{"compound": "tetragonal La2VAlO6", "space_group": "P4/mmm", "method": "RPBE", "remark": "doubtful: it includes the strain energy of another functional's geometry", "enthalpy of formation [eV atom⁻¹]": -2.87}
{"compound": "rhombohedral LiBiO3 (lithium bismuthate)", "space_group": "R-3c", "method": "SevenNet-0 (machine-learned potential)", "Hill shear modulus [GPa]": 51.39, "Hill Young's modulus EH [GPa]": 131.3, "elastic constant C11 [GPa]": 178.2, "elastic constant C12 [GPa]": 73.46, "elastic constant C13 [GPa]": 66.37, "elastic constant C33 [GPa]": 129.6}
{"compound": "orthorhombic CrPbO4", "space_group": "Cmmm", "system": "-1% biaxial strain in the (001) plane", "method": "PBEsol", "magnetic moment [μB per atom]": 0.33}
{"compound": "trigonal ordered Cd0.5Hg0.5S", "space_group": "P3m1", "method": "PBEsol", "mean atomic volume [A^3/atom]": 25.1}
{"compound": "AlN (aluminium nitride)", "system": "+2.4% shear strain between [0001] and [1-100]", "method": "MEAM (force field)", "strain energy [meV atom⁻¹]": 1.291, "τ_shear [GPa]": 1.647}
{"compound": "tetragonal Li2BaTa2O7", "space_group": "I4/mmm", "system": "-0.75% uniaxial strain along [110]", "method": "r2SCAN", "calculated minimum vertical band gap [eV]": 3.026}
{"compound": "tetragonal K3Br2I", "space_group": "I4/mmm", "method": "PBEsol", "mean atomic volume [A^3/atom]": 38.1}
{"compound": "triclinic Re2O4Cl5", "space_group": "P1", "method": "LDA", "remark": "doubtful", "orientationally averaged effective hole mass (harmonic average) [m_0]": 5.907}
{"compound": "monoclinic ordered Sn0.5Ge0.25Si0.25", "space_group": "Cm", "method": "PET-OMat-S (machine-learned potential)", "mean atomic volume [A^3/atom]": 28.9}
{"compound": "trigonal InGa4ScN6", "space_group": "P3m1", "method": "MACE-MPA-0 (machine-learned potential)", "Hill shear modulus [GPa]": 56.62, "Hill Young's modulus EH [GPa]": 147.9, "elastic constant C11 [GPa]": 227.6, "elastic constant C12 [GPa]": 78.06, "elastic constant C13 [GPa]": 67.50, "elastic constant C33 [GPa]": 261.7}
{"compound": "Sr2TiMnO6", "space_group": "P4/mmm", "system": "at 8 GPa", "method": "HSE06", "remark": "not the ground state", "largest single-site spin moment (m_max) [μB]": 2.738}
{"compound": "trigonal ScBAlN3", "space_group": "P3m1", "method": "PBEsol", "remark": "doubtful", "orientationally averaged effective hole mass (harmonic average) [m_0]": 1.470}
{"compound": "hexagonal WSnS4", "space_group": "P-6m2", "method": "HSE06", "calculated minimum vertical band gap [eV]": 1.599}
{"compound": "hexagonal InAlO3", "space_group": "P6_3/mmc", "method": "PBE+D3(BJ)", "orientationally averaged effective hole mass (harmonic average) [m_0]": 1.462}
{"compound": "CaZnO2", "space_group": "C2/m", "method": "PBEsol", "Debye temperature from elastic wave velocities [K]": 520.2}
{"compound": "tetragonal FeMn2PtNi4", "space_group": "P4mm", "method": "PBE", "remark": "doubtful", "N(E) within ~0.2 eV of EF [states/eV per atom]": 1.008}
{"compound": "cubic Au2AgSn", "space_group": "Fm-3m", "method": "SevenNet-0 (machine-learned potential)", "frequency of the lowest Γ-point optical mode (negative values denote imaginary frequencies) [cm-1]": 53.97}
{"compound": "orthorhombic TaMoCo4Ni2", "space_group": "Amm2", "system": "+0.8% biaxial strain in the (010) plane", "method": "PET-OMat-S (machine-learned potential)", "mean atomic volume [A^3/atom]": 11.9}
{"compound": "tetragonal RuMo2", "space_group": "I4/mmm", "method": "PBEsol", "N(E) within ~0.2 eV of EF [states/eV per atom]": 0.766, "mean carrier speed at the Fermi energy [10⁵ m/s]": 6.122}
{"compound": "tetragonal SrCu2O2", "space_group": "I4_1/amd", "system": "+1.6% biaxial strain in the (001) plane", "observed": "SrCu2O2 (I41/amd): band gap 3.2 eV (p-type)", "method": "PBE", "calculated VBM–CBM gap [eV]": 1.78}
{"compound": "monoclinic CuFeI4", "space_group": "Cm", "system": "-1.5% biaxial strain in the (001) plane", "method": "LDA", "magnetic moment [μB per atom]": 0.65}
{"compound": "rhombohedral AuIn2", "space_group": "R3m", "system": "-0.75% uniaxial strain along [0001]", "observed": "unstrained AuIn2 (Fm-3m): volume 22.91 Å³/atom (diffraction)", "method": "PBE", "mean atomic volume [A^3/atom]": 25.2}
{"compound": "TiIr3O8", "space_group": "P2/m", "method": "vdW-DF2", "mean atomic volume [A^3/atom]": 11.5}
{"compound": "tetragonal Ba2ZrNbO6", "space_group": "P4/mmm", "method": "MACE-MPA-0 (machine-learned potential)", "remark": "without LO-TO splitting", "highest optical phonon frequency at Γ [cm-1]": 574}
{"compound": "ordered W0.5Mo0.5Te2", "system": "freestanding sheet, +0.8% biaxial strain in its plane", "method": "RPBE", "remark": "doubtful: the k-points may have missed a band edge, or a crossing of bands", "calculated VBM–CBM gap [eV]": 0.99}
{"compound": "YFe3", "space_group": "R-3m", "system": "+1.6% biaxial strain in the (0001) plane", "method": "PBE", "strain perpendicular to the (0001) plane [%]": -0.984}
{"compound": "tetragonal ordered Mg0.5Zn0.5O", "space_group": "P4/mmm", "system": "-0.75% biaxial strain in the (100) plane", "method": "PBE", "mean atomic volume [A^3/atom]": 9.8}
{"compound": "alpha-RhBi2", "method": "MACE-MPA-0 (machine-learned potential)", "enthalpy of formation [eV atom⁻¹]": -0.22}
{"compound": "rh-diindium trioxide", "observed": "In2O3 (cubic, Ia-3): band gap 2.8 eV (direct)", "method": "LDA", "calculated minimum vertical band gap [eV]": 1.309}
{"compound": "SrTiO3", "space_group": "Amm2", "system": "-1.5% uniaxial strain along [001]", "observed": "unstrained SrTiO3 (Pm-3m): volume 11.91 Å³/atom (diffraction)", "method": "rigid-ion Morse (force field)", "remark": "doubtful", "mean atomic volume [A^3/atom]": 12.0}
{"compound": "hexagonal CdSnSe2", "space_group": "P-6m2", "method": "MACE-MPA-0 (machine-learned potential)", "frequency of the lowest Γ-point optical mode (negative values denote imaginary frequencies) [cm-1]": 18.69}
{"compound": "HfZrSn2Se8", "space_group": "C2", "system": "-3% biaxial strain in the (010) plane, other dimensions held", "method": "r2SCAN", "remark": "doubtful", "orientationally averaged effective hole mass (harmonic average) [m_0]": 0.625}